Formula; Space group; Case; experiment; Method; Remark; Result
rutile (titanium(IV) oxide); -; (001)-oriented surface, t_film = 14.6 Å; bulk TiO2 (rutile, P42/mnm): band gap = 3.0 eV; DFT (LDA); -; theoretical band-gap energy 2.21 eV
chalcopyrite copper indium selenide(110) slab; I-42d, no. 122; t_film = 4.2 Å; CuInSe2 (I-42d): ionisation energy = 5.65 eV (single crystal, (011) face, photoelectron spectroscopy); PW91; -; ionization potential 5.32 eV
delta-molybdenum mononitride; P6_3mc, no. 186; neutral molybdenum vacancy defect (site 2 of 2), N-rich environment, 32 atoms per supercell; -; LAK; doubtful: it includes the strain energy of another functional's geometry; E_f -0.46 eV
monoclinic NaOH; P21/m; -; NaOH (α, Cmcm): formation enthalpy = -426.6 kJ/mol (298 K); PBE+D3(BJ); doubtful: it includes the strain energy of another functional's geometry; E_form -1.39 eV per atom
ordered CdSe0.75S0.25; P-43m, no. 215; -; -; DFT (PBEsol); -; cell volume per atom 27.3 A^3/atom
SrHfSbBi(11-20) slab; R3m, no. 160; t_film = 4.3 Å; -; optB88-vdW; doubtful: it includes the strain energy of another functional's geometry; surface formation energy 0.64 J/m2
WC-type tantalum(III) nitride(11-20) slab; -; t_film = 7.3 Å; -; DFT (PBE); -; DOS near EF (about ±0.2 eV) 0.536 states/eV per atom
Fe3Co; Cmmm, no. 65; -; -; DFT (r2SCAN); doubtful: it includes the strain energy of another functional's geometry; E_form -0.09 eV per atom
GaAlAs2; P3m1; neutral As vacancy (site 5 of 6), 36-atom cell; -; r²SCAN+D3(BJ); doubtful: the moment doesn't fit the electron count, so bands are partly filled on this k-mesh; "net spin magnetic moment per cell 0.868 Bohr magnetons; maximum site-projected spin moment 0.090 Bohr magnetons"
BaTaO3; Pm-3m, no. 221; strontium-on-barium substitution, site fraction 1/8; -; DFT (PBE); -; substitutional energy -0.04 eV
TiMoN(110) slab; Imma, no. 74; t_film = 5.9 Å; -; DFT (PBEsol); -; "nearest-neighbor distance averaged over all atoms 1.963 angstrom; extent of the slab's atomic coordinates along the surface normal 4.509 angstrom; minimum interatomic distance 1.858 angstrom"
Na3As-type trisodium antimonide; -; magnesium-on-sodium substitution (11-fold site), site fraction 1/18; -; DFT (PBEsol); doubtful; unit-cell edge length c 9.419 angstrom
lanthanum copper oxytelluride(100) slab; P4/nmm, no. 129; t_film = 6.2 Å; -; DFT (PBEsol); -; surface formation energy 0.69 J/m2
gallium monosulfide; -; 2D sheet; -; PBE+D4; -; ionization potential 6.25 eV
Al6P4SbAs(010) slab; Cm, no. 8; t_film = 11.9 Å; -; DFT (PBE); -; ionization potential 4.98 eV
In3Al3AsPSb4; Cm, no. 8; -; -; DFT (r2SCAN); doubtful: it includes the strain energy of another functional's geometry; enthalpy of mixing ΔH_mix from the Cm end members In3Al3As2Sb4 and In3Al3P2Sb4 0.213 meV/atom